Simulation summary

| formula | space group | system | method | remark | result | experimental value |
|---|---|---|---|---|---|---|
| γ-germanium nitride | Fd-3m, No. 227 | - | DFT (PBE) | - | volume 10.3 Å³ per atom | - |
| SbAlP2 | R3m | - | DFT (PBEsol) | doubtful | density of states within about 0.2 eV of the Fermi level 0.103 states/eV per atom | - |
| tetragonal Ba2AuInCl8 | P4mm, No. 99 | pressurized to 0.5 GPa | PBE+D3(BJ) | - | lattice constant a 5.000 Å; lattice constant c 13.56 Å; density 4.260 g/cm³; mean distance to the nearest neighbour 2.711 Å; shortest distance from Ba to its first shell of neighbours 2.967 Å; longest distance from Ba to its first shell of neighbours 3.553 Å | - |
| copper monotelluride | - | nanosheet | DFT (PBEsol) | - | lattice constant a 3.183 Å; lattice constant b 3.963 Å; mean distance to the nearest neighbour 2.575 Å; height between the outermost atoms 3.816 Å | - |
| tetragonal CoNiB2 | P4/mmm, No. 123 | - | DFT (PBEsol) | - | density of states within about 0.2 eV of the Fermi level 0.488 states/eV per atom; mean Fermi velocity 3.381 10⁵ m/s | - |
| CuInBr4 | C2/m | - | DFT-LDA | - | calculated band gap 0.38 eV | - |
| tetragonal CaHfCd6 | P4/mmm, No. 123 | uniaxial [100] strain of +1.6% | DFT (PBEsol) | - | lattice constant c 4.483 Å; density 8.475 g/cm³; mean distance to the nearest neighbour 3.031 Å; shortest distance from Ca to its first shell of neighbours 3.097 Å; longest distance from Ca to its first shell of neighbours 3.219 Å; mean transverse strain -0.401 % | - |
| orthorhombic Sc4InN5 | Immm, No. 71 | under biaxial strain of +0.8% in the (010) plane | DFT (PBE) | - | energy relative to the unstrained cell 1.529 meV/atom; mean in-plane stress, positive in tension 2.896 GPa | - |
| monoclinic tantalum ditelluride | C2/m, No. 12 | - | r²SCAN+D3(BJ) | - | calculated band gap 0.00 eV | band gap = 0 eV (metallic, no gap) |
| wurtzite copper(I) chloride | P63mc, No. 186 | - | PBE+D3 | - | hole mass (harmonic mean over directions) 0.902 m_e | CuCl (F-43m): hole mass = 2.01 m_e (from emission band temperature shift, exciton-electron collision emission) |
| NiSi2 | Fm-3m | +1% uniaxial strain along [111] | DFT (PBE) | - | volume 13.5 Å³ per atom | unstrained NiSi2 (Fm-3m): volume = 13.17 Å³/atom (diffraction) |
| tetragonal Ba3Ti2SnO9 | P4/mmm, No. 123 | pressurized to 4 GPa | r2SCAN meta-GGA | - | mean electron effective mass 0.70 electron masses | - |
| hexagonal Sc2RuN2O2 | P-6m2, No. 187 | - | DFT (PBEsol) | - | formation energy -1.66 eV per atom | - |
| EuPdAgAs2 | P4/nmm | - | WC | - | largest spin moment on one atom 6.704 μB | - |
| Ge4Si | Imma | -2.25% biaxial strain in the (010) plane | DFT (PBEsol) | - | mean in-plane stress, positive in tension -3.947 GPa | - |
| thortveitite-type indium germanate | - | uniaxial [010] strain of +1% | rev-vdW-DF2 | - | mean electron effective mass 0.23 electron masses | - |